First-principles data

- MgZnAsI in R-3m: r2SCAN+D3(BJ) theoretical VBM–CBM gap 1.30 eV
- HgZn3Se2Te2 in Cm: DD-r2SCANH theoretical VBM–CBM gap 1.14 eV
- Cu3Rh2Pt in P3m1, #156, in the Ru3Rh2Pt lattice: LDA+SOC theoretical VBM–CBM gap 0.00 eV
- CoIrNi2Cu8 in I4/mmm, #139: PBEsol+DMFT theoretical VBM–CBM gap 0.00 eV
- NaLi2H3I2ClBr3 in P1, #1: DD-RSH-CAM+SOC theoretical VBM–CBM gap 6.61 eV
- LaYSeS in Cm, #8: HSE06 theoretical VBM–CBM gap 0.00 eV
- MnP-type PtGe, +1.5% (001) biaxial strain: HSE12s theoretical VBM–CBM gap 0.00 eV; vs expt.: unstrained PtGe (Pnma): band gap = 0 eV (a metal, no gap)
- Lu2InSn3O6 in C2/m, #12: r2SCAN+SOC theoretical VBM–CBM gap 0.00 eV
- SrCuZn2In in Imm2, #44, in the SrAgZn2In lattice: HSEsol theoretical VBM–CBM gap 0.00 eV
- NaSnP in P6_3mc, #186: rev-vdW-DF2 theoretical VBM–CBM gap 0.53 eV; vs expt.: band gap = 0.95 eV (powder, diffuse reflectance)
- Ga3AlAs2Sb2 in Cmm2, #35: LAK theoretical VBM–CBM gap 0.70 eV
- Mg2GeO4 in Fd-3m, -3% uniaxial strain along [001]: GLLB-SC theoretical VBM–CBM gap 6.30 eV; vs expt.: Mg2GeO4 (spinel, Fd-3m): optical gap = 5.1 eV (film, spectroscopic ellipsometry)